PBE gives Ti2LaKO6 (Fm-3m) a bulk modulus of 176 GPa.
PET-OMAD-S (machine-learned potential) gives NaYZnN2 (I4mm) a bulk modulus of 89 GPa.
Experiment gives GaP (F-43m) a bulk modulus of 87.5 GPa (zinc blende, single crystal, single-crystal XRD in diamond anvil cell). PBE predicts that gallium monophosphide (GaP) has a bulk modulus of 78 GPa.
SevenNet-l3i5 (machine-learned potential) gives Al6As2PSb3 (Cm) a bulk modulus of 57 GPa.
PET-MAD-S 1.6+D3(BJ) (machine-learned potential) predicts that Sb4S3Te3 (C2/m) has a bulk modulus of 29 GPa.
PET-OMat-S (machine-learned potential) gives AuCuSn2 (P-3m1) a bulk modulus of 74 GPa.
Measurements on Si (Fd-3m) find a bulk modulus of 98.8 GPa (diamond). MACE-MPA-0 (machine-learned potential) predicts that elemental silicon (Si) has a bulk modulus of 86 GPa.
rev-vdW-DF2 gives MgZn3I8 (P-3m1) a bulk modulus of 20 GPa.
MACE-MPA-0+D3(BJ) (machine-learned potential) predicts that Sb4AsTe4Br (Cm) has a bulk modulus of 33 GPa.
MACE-MPA-0+D3(BJ) (machine-learned potential) predicts that LaKC2O6 (Cm) has a bulk modulus of 32 GPa.
PET-OMat-S (machine-learned potential) predicts that Zr2W4NbHfSi8 (Pm) has a bulk modulus of 182 GPa.
MACE-MPA-0 (machine-learned potential) predicts that Au5AgLi2 (C222) has a bulk modulus of 90 GPa.
MACE-MPA-0 (machine-learned potential) gives InAl2Cu3O6 (C2/m) a bulk modulus of 142 GPa.
optB88-vdW predicts that SnSb2S2Te2 (R3m) has a bulk modulus of 35 GPa.
rigid-ion Morse (force field) gives SnTiSrBaO6 (I-4) (remark: doubtful) a bulk modulus of 160 GPa.
PET-OMat-S (machine-learned potential) predicts that Sc2TiRu3 (P-3m1) has a bulk modulus of 160 GPa.
PET-OMat-S (machine-learned potential) gives TaHf2Ge4Si2 (C222) a bulk modulus of 135 GPa.
PBE predicts that In2AlGaO6 (R3) has a bulk modulus of 178 GPa.
PBEsol predicts that AgAuPt2 (C2/m) has a bulk modulus of 214 GPa.
PBE gives BiTaK2O6 (Fm-3m) a bulk modulus of 133 GPa.
MACE-MPA-0+D3(BJ) (machine-learned potential) gives Zn4CdHgS6 (Pm) a bulk modulus of 70 GPa.
MACE-MPA-0 (machine-learned potential) predicts that CrMoSiGe (P21) has a bulk modulus of 176 GPa.
PBEsol predicts that In2CS (P3m1) has a bulk modulus of 75 GPa.
SevenNet-0 (machine-learned potential) gives BiScSb2Se3Te3 (Pm) a bulk modulus of 12 GPa.
PET-OMat-S (machine-learned potential) predicts that Na4Zn3HgAs4 (I-42m) has a bulk modulus of 36 GPa.
PET-OMAD-S+D3(BJ) (machine-learned potential) gives ZnHgTeSe (P3m1) a bulk modulus of 51 GPa.
PET-OMat-S (machine-learned potential) gives NbYBe2Si2 (P-3m1) a bulk modulus of 128 GPa.
PBEsol+D3(BJ) gives BiSbSeTe2 (R3m) a bulk modulus of 56 GPa.
In the lab, CaTe (Fm-3m) shows a bulk modulus of 41.8 GPa (rocksalt). PBE predicts that rocksalt calcium monotelluride has a bulk modulus of 37 GPa.
PBE predicts that W2MoSi6 (C222) has a bulk modulus of 216 GPa.
PBE gives Ru2GeSi (P21) a bulk modulus of 189 GPa.
r2SCAN predicts that WCrCa2O8 (I-4m2) has a bulk modulus of 80 GPa.